Calculated properties

With DFT-PBEsol, we obtain for the lithium oxide LiO<sub>8</sub> (No. 5) ((001) biaxial strain, ε = -2.4%) a volume of 9.8 Å³/atom.

Calculations on HgZnCdSe3 (Cc) (-2% uniaxial strain along [010]) with DFT-r2SCAN yield a volume of 26.6 Å³/atom.

With DFT-r2SCAN, we obtain for the zirconium niobium nitride Zr<sub>2</sub>NbN<sub>3</sub> (No. 164) a volume of 11.6 Å³/atom.

In the lab, Li2O (Fm-3m) shows a volume of 8.19 Å³/atom (diffraction). Calculations on Li2O (Fm-3m) with DFT-r2SCAN yield a volume of 8.0 Å³/atom.

Calculations on the barium zirconium tin oxide Ba<sub>2</sub>ZrSnO<sub>6</sub> (No. 225) (at a pressure of 4 GPa) with DFT-r2SCAN yield a volume of 14.2 Å³/atom.

As measured, Si (Ia-3) has a volume of 18.26 Å³/atom (diffraction). Calculations on elemental silicon (No. 206) with Stillinger-Weber (force field) yield a volume of 17.9 Å³/atom.

With PET-OMat-S (machine-learned potential), we obtain for SrCaO4 (C2) a volume of 14.4 Å³/atom.

Calculations on Ba<sub>4</sub>BiAsO<sub>8</sub> (No. 65) (+0.75% uniaxial deformation along [100]) with MACE-MPA-0 (machine-learned potential) yield a volume of 17.5 Å³/atom.

With DFT (LDA), we obtain for GaAsO<sub>3</sub> (No. 160) a volume of 11.9 Å³/atom.

With DFT-HSE06, we obtain for TiPtPd2 (P4/mmm) a volume of 14.7 Å³/atom.

With HSE06+D3(BJ), we obtain for thorium nitride iodide (No. 129) a volume of 24.4 Å³/atom.

With DFT-HSE06, we obtain for the Ta-V-Co-Ni compound Ta<sub>2</sub>VCo<sub>2</sub>Ni (No. 12) a volume of 12.9 Å³/atom.